{"compound": "gamma-Si3N4", "space_group": "Fd-3m", "system": "+1.6% biaxial strain in the (110) plane", "observed": "unstrained Si3N4 (P63/m): volume 10.39 Å³/atom (200 K, diffraction)", "method": "r²SCAN", "atomic volume [Å³ per atom]": 8.5}
{"compound": "trigonal GeBi2Sb2Te7", "space_group": "P3m1, #156", "method": "rev-vdW-DF2", "remark": "doubtful: the gap is so narrow that the bands may be inverted", "hole conductivity effective mass (directional harmonic mean) [mₑ]": 0.057}
{"compound": "orthorhombic BiPSe4", "space_group": "Cmcm, #63", "method": "PBEsol", "heat of formation [eV/atom]": -0.06}
{"compound": "SrZrO3", "space_group": "P4mm", "system": "at 5 GPa", "method": "LDA", "remark": "doubtful: it includes the strain energy of another functional's geometry", "enthalpy relative to the Pm-3m phase [meV/atom]": -0.96}